cubic BAs (F-43m), +2.4% uniaxial strain along [001] by LDA → theoretical bandgap energy 0.90 eV; vs experiment: unstrained BAs (zincblende, F-43m): band gap 1.82 eV
rock-salt lithium chloride by PBE+D3(BJ) → theoretical bandgap energy 6.54 eV; vs experiment: band gap 9.4 eV (rock salt, mostly low-temperature values)
rhombohedral antimony (R-3m), at 1 gigapascals by LDA → theoretical bandgap energy 0.00 eV; vs experiment: Sb (amorphous) at ambient pressure: band gap 0.1 eV
zinc-blende ZnS (F-43m) by HSE06@PBE → theoretical bandgap energy 3.40 eV; vs experiment: band gap 3.6 eV (β, 0 K)
CaRh2P2 (I4/mmm) by LDA → theoretical bandgap energy 0.00 eV
Ru2GeTi (P4/mmm) by LDA → theoretical bandgap energy 0.00 eV
fluorite cadmium(II) fluoride, -3% axial strain along [001] at fixed cross-section by HSE06@PBE → theoretical bandgap energy 5.22 eV; vs experiment: unstrained CdF2 (Fm-3m): band gap 8.0 eV (approximate value)
rock-salt lithium iodide, +1.5% biaxial strain in (001), no Poisson relaxation by HSE06@PBE → theoretical bandgap energy 5.23 eV; vs experiment: unstrained LiI (rock salt, Fm-3m): band gap 6.1 eV (mostly low-temperature values)
K2CaF4 (I4/mmm) by LDA → theoretical bandgap energy 5.72 eV
B1 strontium sulphide, +0.75% (001) biaxial strain by GW (G0W0@PBE) → theoretical bandgap energy 3.89 eV; vs experiment: unstrained SrS (rock salt, Fm-3m): band gap 4.3 eV (indirect)
InGa2P3 (I-4m2) by GGA-PBEsol → theoretical bandgap energy 1.15 eV
NiRhAl2 (P4/mmm), in the TiRhAl2 lattice by GGA-PBE → theoretical bandgap energy 0.00 eV
In2AlAs3 (I-4m2) by GW (G0W0@PBEsol) → theoretical bandgap energy 0.95 eV
wurtzite aluminum nitride (P6_3mc), +1% biaxial strain in (0001), no Poisson relaxation by HSE06@PBE → theoretical bandgap energy 5.28 eV; vs experiment: unstrained AlN (wurtzite, P63mc): band gap 6.23 eV (direct)
WAl5 (P6_322) by WC → theoretical bandgap energy 0.00 eV
Al2PSb (P-4m2) by GW (G0W0@PBEsol) → theoretical bandgap energy 1.17 eV
germanium carbide (GeC) (R-3m), +2.4% [0001] uniaxial strain by GGA-PBEsol → theoretical bandgap energy 0.23 eV
zinc-blende aluminum arsenide (F-43m) by GLLB-SC → theoretical bandgap energy 2.52 eV; vs experiment: band gap 2.16 eV
SiGe3O8 (Immm) by GGA-PBEsol → theoretical bandgap energy 2.27 eV
carbon (C) (Fd-3m), +1.6% (001) biaxial strain by PBE0@PBE → theoretical bandgap energy 5.31 eV; vs experiment: unstrained C (diamond, Fd-3m): band gap 5.5 eV (300 K)
AlBPSb (P3m1) by PBE0 → theoretical bandgap energy 1.98 eV
wurtzite boron phosphide (P6_3mc) by HSE → theoretical bandgap energy 1.70 eV; vs experiment: BP (sphalerite): band gap 2.1 eV (298 K, approximate)
MgZnS2 (P-4m2) by GW (G0W0@PBEsol) → theoretical bandgap energy 3.91 eV
LiYS2 (R-3m), on the lattice of LiYSe2 by LDA → theoretical bandgap energy 2.04 eV